Computed values

Cd6S5Se (C2)
functional: PBEsol
remark: doubtful: it relaxed to a cell whose proportions differ from the given one's by over 8%
calculated largest eigenvalue gap in the neighborhood of the Fermi level: 0.900 eV
calculated energy separation between the highest filled and lowest empty states: 0.900 eV

InGa6As6Sb (Cm, no. 8), neutral As antisite on the Ga site (AsGa) (site 6 of 6), 42-atom host supercell
functional: HSE06
calculated largest eigenvalue gap in the neighborhood of the Fermi level: 0.373 eV
calculated energy separation between the highest filled and lowest empty states: 0.373 eV

chalcopyrite CuInTe2, Ta-on-In substitution (TaIn), 1 of 8 replaced
functional: r2SCAN
calculated largest eigenvalue gap in the neighborhood of the Fermi level: 0.251 eV
calculated energy separation between the highest filled and lowest empty states: 0.251 eV
expt.: undoped CuInTe2 (I-42d): band gap = 0.98 eV

Ge5S2Se2Te (Cm, no. 8), neutral missing Ge atom (VGe) (next to 4 S, 1 Se and 1 Te), 30-atom host supercell
functional: HSE06
calculated largest eigenvalue gap in the neighborhood of the Fermi level: 0.702 eV
calculated energy separation between the highest filled and lowest empty states: 0.000 eV